Computed values

When defect chalcopyrite MnGa2S4 (spins antiparallel between neighbouring (001) planes) is calculated with GGA-PBEsol, the cell volume per atom is 21.2 A^3/atom. Experimentally, MnGa2S4 (C2/c) has a volume of 20.77 Å³/atom (diffraction).
We ran GGA-PBEsol on In2AlP3 in I-4m2 and found that its cell volume per atom is 23.5 A^3/atom.
We ran PET-OMat-S (machine-learned potential) on TiW in Cmmm (+1% biaxial strain in the (001) plane) and found that its cell volume per atom is 16.3 A^3/atom.
When SrFeO2 in P4/mmm (spins alternating (100) planes) is calculated with WC, the cell volume per atom is 13.1 A^3/atom. In experiments on SrFeO2 (P4/mmm), the volume is 13.84 Å³/atom (diffraction).
We ran MACE-MPA-0 (machine-learned potential) on Pb5S4Se in R-3m (under uniaxial strain of +1.6% in the [1-100] direction) and found that its cell volume per atom is 28.0 A^3/atom.
When InGaTe3 in P63/mmc is calculated with GGA-PBEsol, the cell volume per atom is 31.4 A^3/atom.
We ran GGA-PBEsol on Al2TaVO8 in P2 and found that its cell volume per atom is 9.6 A^3/atom.
When WSe3 in P-421m is calculated with GFN1-xTB (tight binding) (remark: doubtful: it relaxed to a cell whose proportions differ from the given one's by over 8%), the cell volume per atom is 32.9 A^3/atom.
We ran GGA-PBE on Ge5Si9 in Cm and found that its cell volume per atom is 21.6 A^3/atom.
We ran LDA on In in P63/mmc and found that its cell volume per atom is 24.9 A^3/atom. In the lab, In (I4/mmm) shows a volume of 26.14 Å³/atom (diffraction).
We ran GGA-PBEsol on TaNb4N5 in Amm2 and found that its cell volume per atom is 10.6 A^3/atom.
We ran AM05 on La2YAlO6 in P3m1 and found that its cell volume per atom is 13.6 A^3/atom.
When NaLiClI in R3m (under an applied pressure of 0.5 GPa) is calculated with LDA, the cell volume per atom is 22.3 A^3/atom.
When Ge2Sc2Te5 in P-3m1 is calculated with rVV10, the cell volume per atom is 29.8 A^3/atom.
We ran PET-OMAD-S (machine-learned potential) on HfTi3Si4 in Pm ((001)-plane biaxial strain: +0.75%) and found that its cell volume per atom is 15.2 A^3/atom.
We ran rev-vdW-DF2 on SnGeSSe in Pm and found that its cell volume per atom is 24.1 A^3/atom.
When L12 Pd3Fe in Pm-3m is calculated with r²SCAN, the cell volume per atom is 14.5 A^3/atom.
When Mo6GaAs in Pm-3 (+1% biaxial strain in the (001) plane) is calculated with PET-MAD-S 1.6 (machine-learned potential), the cell volume per atom is 15.3 A^3/atom.
We ran optB88-vdW on rock-salt TaC in Fm-3m and found that its cell volume per atom is 11.2 A^3/atom. As measured, it has a volume of 11.04 Å³/atom (diffraction).
We ran GGA-PBE on Ti2V2Si3Ge in Pm and found that its cell volume per atom is 14.4 A^3/atom.
We ran PBE+D3(BJ) on GeSi2O6 in C2 (+2% biaxial strain in the (001) plane) and found that its cell volume per atom is 13.1 A^3/atom.
When TiSi2O6 in C222 is calculated with r²SCAN, the cell volume per atom is 15.6 A^3/atom.
We ran LDA on Cu2SiO4 in I-42m and found that its cell volume per atom is 10.7 A^3/atom.
When W2MoS3Se3 in Cm (-1.5% biaxial strain in the (001) plane) is calculated with optB88-vdW, the cell volume per atom is 19.6 A^3/atom.
We ran GGA-PBEsol on layered perovskite Sr2MoO4 (under uniaxial strain of +2.4% in the [110] direction) and found that its cell volume per atom is 13.8 A^3/atom.
We ran PET-MAD-S 1.6 (machine-learned potential) on Ga2O3 in Ia-3 and found that its cell volume per atom is 9.9 A^3/atom. When Ga2O3 (C2/m) is measured, the volume is 10.44 Å³/atom (273 K, diffraction).
When MgCdTi4O8 in F-43m is calculated with GGA-PBEsol, the cell volume per atom is 11.3 A^3/atom.
When AgZn2GaO4 in P2/m (under an applied pressure of 6 GPa) is calculated with GGA-PBEsol, the cell volume per atom is 10.9 A^3/atom.
We ran vdW-DF-C09 on PdSn4 in Ccce and found that its cell volume per atom is 24.4 A^3/atom. When it is measured, the volume is 23.55 Å³/atom (diffraction).
We ran PET-MAD-S 1.6 (machine-learned potential) on InNaO in P4/mmm ((110)-plane biaxial strain: +1.5%) and found that its cell volume per atom is 16.7 A^3/atom.
When double perovskite Ba2MgWO6 in Fm-3m (-1.6% biaxial strain in the (001) plane) is calculated with CHGNet 0.3.0 (machine-learned potential), the cell volume per atom is 13.8 A^3/atom. In the lab, unstrained Ba2MgWO6 (Fm-3m) shows a volume of 13.35 Å³/atom (diffraction).
We ran MACE-MPA-0+D3(BJ) (machine-learned potential) on Mg2TiGeO6 in R3 (+0.5% uniaxial strain along [0001]) and found that its cell volume per atom is 10.1 A^3/atom.